Crystal; Space group; System; Functional; Remark; Result; expt.
α-strontium metasilicate; C2/c, #15; -; r2SCAN+rVV10; -; average volume per atom 14.7 Å^3/atom; volume 14.92 Å³/atom (293 K, diffraction)
monoclinic chromous fluoride; P21/c, #14; -; B3LYP; -; calculated energy gap 4.10 eV; -
tetragonal TlSe; I4/mcm; -; HSE06; -; "a 8.194 Å; lattice parameter c 7.074 Å"; a = 8.036 Å (B37 type, X-ray diffraction)
BaFe2Se3; Pnma; -; rVV10; -; enthalpy of formation -0.82 eV atom⁻¹; -
Heusler Rh2CuSn; Fm-3m; -; revPBE+D3; -; a 6.107 Å; a = 6.146 Å (Heusler)
tetragonal thorium oxide sulfide; P4/nmm, #129; -; HSE06+D3; -; enthalpy of formation -3.34 eV atom⁻¹; -
chalcopyrite copper aluminium disulphide; -; -; PBEsol, Reuss's bound at 300 K, on the crystal relaxed again in that; -; bulk modulus K 88 GPa; bulk modulus 99 GPa (chalcopyrite)
CdCl2-type cobaltous chloride; -; at the r²SCAN equilibrium geometry; HSE06; on the structure from r²SCAN, of the electrons alone, at long wavelengths; "refractive index 1.81; linear birefringence 0.225"; refractive index 1.51 (at 630 nm)
tetragonal thorium oxide telluride; P4/nmm, #129; at the r²SCAN equilibrium geometry; HSE06; it relaxed far from the starting structure; calculated energy gap 1.42 eV; optical gap 1.45 eV (at an unstated temperature, by optical absorption, on a single crystal)
monoclinic Ag2MoI4O14; C2/c, #15; -; HSEsol; -; "a 12.348 Å; b 5.645 Å; lattice parameter c 17.369 Å; beta 99.30 deg"; -
triclinic Tl4Nb2S11; P-1, #2; -; HSE06, corrected for spin-orbit coupling; -; calculated energy gap 2.04 eV; -
monoclinic bismuth manganese trioxide; C2/c, #15; -; LDA; without LO-TO splitting; highest-frequency Γ mode without LO–TO splitting 554 1/cm; highest zone-centre phonon 635 cm⁻¹ (monoclinic distorted perovskite, single crystal, 300 K, Raman)